First-principles data

crystal & space group & system & functional & remark & ionization energy [eV] & experimental value \\
\hline
SnSi₂Ge₃ & I4̄m2 & (100)-oriented surface, hydrogen-terminated film, 6.1 Å thick & DFT (PBEsol) & - & 4.5 & - \\
CdGeN2 & P3m1 & (11-20) surface, 9.8 Å film & WC & - & 4.9 & - \\
Ga₂AlAs₃ & Imm2 & (010)-oriented surface, 18.3 Å thick film & HSE06@PBE & - & 5.4 & - \\
β-Zn₂V₂O₇ & - & (110)-oriented surface, 15.1 Å thick film & DFT (PBEsol) & - & 7.4 & - \\
InGaSeTe & Cm & sheet, 2 layers & DFT (r2SCAN) & doubtful & 5.3 & - \\
Pt₃Se₂S₄ & - & sheet & DFT (r2SCAN) & - & 6.4 & - \\
CaBiS2F & P4/nmm & sheet, 1 layer & DFT-LDA & - & 5.2 & - \\
InSc₂BN₄ & Cm & (010)-oriented surface, 3.4 Å thick film & HSEsol & doubtful: the cells may differ in a second way, such as a distortion that only some of them made, so their differences needn't come from the stated change & 5.6 & - \\
theta-Al₂O₃ & - & (100)-oriented surface, 17.4 Å thick film & HSE06@PBE & - & 8.1 & - \\
rock-salt KCl & Fm3̄m & (001)-oriented surface, 9.4 Å thick film & DFT (r2SCAN) & - & 6.5 & KCl (Fm-3m): ionisation energy = 8.6 eV (slow-electron absorption) \\
TlF-II & - & sheet, 2L & rev-vdW-DF2 & - & 5.8 & - \\
ilmenite MgSnO₃ & - & (0001)-oriented surface, 4.7 Å thick film & HSE06@PBE & - & 6.9 & - \\